Computed values

We ran DFT (LDA) on Pt2B in Pnnm (at 4 GPa) and found that its mean density of states in a window of roughly ±0.2 eV centred on E_F is 0.248 states/eV per atom. When Al4W5 in I4/mmm, #139 is calculated with DFT-PBEsol, the mean density of states in a window of roughly ±0.2 eV centred on E_F is 0.615 states/eV per atom. We ran DFT-PBEsol on Gd3S2F4 in I4/mmm (+3% uniaxial strain along [001]) (remark: doubtful: the average over energy may be far from the value at the Fermi level itself, and can even change the other way) and found that its mean density of states in a window of roughly ±0.2 eV centred on E_F is 2.568 states/eV per atom. We ran vdW-DF on YAg2Ga2 in I4/mmm, #139 (at a pressure of 10 GPa) and found that its mean density of states in a window of roughly ±0.2 eV centred on E_F is 0.507 states/eV per atom. When Mn2CoSn in F-43m, #216 is calculated with DFT-r2SCAN, the mean density of states in a window of roughly ±0.2 eV centred on E_F is 0.222 states/eV per atom, the ⟨v_F⟩ is 7.747 10⁵ m/s, the degree of spin polarisation around E_F is 47.67 % and the maximum local spin moment is 3.831 μB. When Co3Mo2Al in P4/mmm, #123 is calculated with PBEsol+SOC, the mean density of states in a window of roughly ±0.2 eV centred on E_F is 0.505 states/eV per atom. We ran DFT-PBEsol on Ni3Co3Ga2 in Pmmm, #47 and found that its mean density of states in a window of roughly ±0.2 eV centred on E_F is 1.097 states/eV per atom, its degree of spin polarisation around E_F is -70.62 %, its modulus of rigidity (Hill average) is 72.55 GPa, its isotropic Young's modulus in the Voigt–Reuss–Hill (VRH) scheme is 194.8 GPa, its maximum local spin moment is 1.462 μB and its Poisson's ratio (Hill) is 0.343. We ran DFT-PBEsol on Co7Ag in P-6m2, #187 (uniaxial strain ∥ [11-20]: +2.4%) and found that its mean density of states in a window of roughly ±0.2 eV centred on E_F is 0.743 states/eV per atom, its degree of spin polarisation around E_F is -58.85 %, its maximum local spin moment is 1.653 μB, its strain energy per atom is 4.003 meV atom⁻¹ and its uniaxial stress (tension positive) is 4.767 GPa. We ran DFT-r2SCAN on Sc2Fe2CoAl in C2/m and found that its mean density of states in a window of roughly ±0.2 eV centred on E_F is 0.609 states/eV per atom, its degree of spin polarisation around E_F is -5.53 % and its maximum local spin moment is 2.203 μB. We ran BEEF-vdW on Cu5CoAl4 in P4/mmm, #123 and found that its mean density of states in a window of roughly ±0.2 eV centred on E_F is 0.493 states/eV per atom, its degree of spin polarisation around E_F is -32.44 % and its maximum local spin moment is 1.305 μB. When Ta9Ir in C2/m, #12 is calculated with DFT-r2SCAN, the mean density of states in a window of roughly ±0.2 eV centred on E_F is 0.880 states/eV per atom. When MnCu4S5 in I-4, #82 (under biaxial strain of +1% in the (001) plane) is calculated with DFT-HSE06, the mean density of states in a window of roughly ±0.2 eV centred on E_F is 0.259 states/eV per atom, the degree of spin polarisation around E_F is 97.98 % and the maximum local spin moment is 3.299 μB. As measured, unstrained FeAl (Pm-3m) has an ordered moment of 0 μB (for Fe). When iron monoaluminide in Pm-3m, #221 (uniaxial strain ∥ [110]: -2%) is calculated with DFT (LDA), the mean density of states in a window of roughly ±0.2 eV centred on E_F is 1.146 states/eV per atom, the ⟨v_F⟩ is 3.108 10⁵ m/s, the degree of spin polarisation around E_F is -61.87 % and the maximum local spin moment is 0.637 μB. When HfZrB4 in P6/mmm, #191 (under biaxial strain of -1% in the (10-10) plane) is calculated with DFT (LDA), the mean density of states in a window of roughly ±0.2 eV centred on E_F is 0.100 states/eV per atom, the strain energy per atom is 4.054 meV atom⁻¹ and the avg. in-plane stress (+ = tension) is -6.839 GPa. When UPtP2 in P4/nmm, #129 is calculated with rMS-RPBEl, the mean density of states in a window of roughly ±0.2 eV centred on E_F is 1.133 states/eV per atom, the degree of spin polarisation around E_F is 55.48 % and the maximum local spin moment is 0.682 μB. When Fe5Co2Pd in I-4m2, #119 (under biaxial strain of +1.5% in the (001) plane, other dimensions fixed) is calculated with DFT-PBEsol, the mean density of states in a window of roughly ±0.2 eV centred on E_F is 0.938 states/eV per atom, the degree of spin polarisation around E_F is -63.94 %, the maximum local spin moment is 2.698 μB and the avg. in-plane stress (+ = tension) is 6.090 GPa. When FeCo4Ni in P6/mmm, #191 is calculated with HISS, the mean density of states in a window of roughly ±0.2 eV centred on E_F is 0.325 states/eV per atom, the degree of spin polarisation around E_F is -44.76 % and the maximum local spin moment is 3.188 μB. When AgAuGa8 in C222, #21 is calculated with MS2 (remark: doubtful), the mean density of states in a window of roughly ±0.2 eV centred on E_F is 0.379 states/eV per atom. We ran GAM on Hg2Zn2STe3 in Pmmm, #47 (at the lattice parameters of Hg2Sn2STe3) and found that its mean density of states in a window of roughly ±0.2 eV centred on E_F is 0.499 states/eV per atom. When Zr4NbCN4 in R3m, #160 is calculated with BEEF-vdW, the mean density of states in a window of roughly ±0.2 eV centred on E_F is 0.336 states/eV per atom. When CrPd2Ag in P4/mmm, #123 (at a pressure of 4 GPa) is calculated with DFT-HSE06, the mean density of states in a window of roughly ±0.2 eV centred on E_F is 0.433 states/eV per atom, the degree of spin polarisation around E_F is 51.20 % and the maximum local spin moment is 3.776 μB. When CaMgHg2Al2 in P-3m1, #164 is calculated with DFT-r2SCAN, the mean density of states in a window of roughly ±0.2 eV centred on E_F is 0.297 states/eV per atom. We ran DFT-r2SCAN on MnFeHfGa2 in I-4m2, #119 (at the lattice parameters of MnFeHfSi2) and found that its mean density of states in a window of roughly ±0.2 eV centred on E_F is 0.535 states/eV per atom, its degree of spin polarisation around E_F is -5.13 %, its maximum local spin moment is 2.825 μB and its orbital magnetic moment of the most magnetic element is -0.001 μB. When Hf2Se3 in C2/m, #12 (at the lattice parameters of Hf2S3) is calculated with HSE12, the mean density of states in a window of roughly ±0.2 eV centred on E_F is 0.307 states/eV per atom. We ran optB88-vdW on TaMoN2 in P-6m2, #187 and found that its mean density of states in a window of roughly ±0.2 eV centred on E_F is 0.482 states/eV per atom and its ⟨v_F⟩ is 4.549 10⁵ m/s. When HfFe4Zr in F-43m (+2% uniaxial strain along [001]) is calculated with r2SCAN+rVV10, the mean density of states in a window of roughly ±0.2 eV centred on E_F is 0.532 states/eV per atom, the degree of spin polarisation around E_F is 3.10 %, the maximum local spin moment is 2.476 μB, the orbital magnetic moment of the most magnetic element is 0.048 μB, the strain energy per atom is 3.598 meV atom⁻¹ and the uniaxial stress (tension positive) is 3.968 GPa. When NdCuSn3 in I4mm, #107 is calculated with WC (remark: not the ground state; doubtful), the mean density of states in a window of roughly ±0.2 eV centred on E_F is 3.498 states/eV per atom and the degree of spin polarisation around E_F is 90.85 %. When Hf2RhHg3 in P4mm is calculated with DFT-r2SCAN, the mean density of states in a window of roughly ±0.2 eV centred on E_F is 0.514 states/eV per atom. When Ge2Sn3C3 in Pm, #6 (uniaxially strained by +1.5% along [100], zero transverse strain) is calculated with rVV10, the mean density of states in a window of roughly ±0.2 eV centred on E_F is 0.070 states/eV per atom. When YSc2InAs in P4/mmm is calculated with r2SCAN+rVV10, the mean density of states in a window of roughly ±0.2 eV centred on E_F is 0.491 states/eV per atom. We ran DFT-PBEsol on Sc2MnCdC in P4/mmm (on the lattice of Sc2MnAuC) (remark: doubtful) and found that its mean density of states in a window of roughly ±0.2 eV centred on E_F is 0.652 states/eV per atom and its maximum local spin moment is 0.000 μB. When CmPt2 in Fd-3m, #227 (uniaxial strain ∥ [111]: +0.5%) is calculated with rVV10, the mean density of states in a window of roughly ±0.2 eV centred on E_F is 0.483 states/eV per atom, the degree of spin polarisation around E_F is -0.61 % and the maximum local spin moment is 6.713 μB.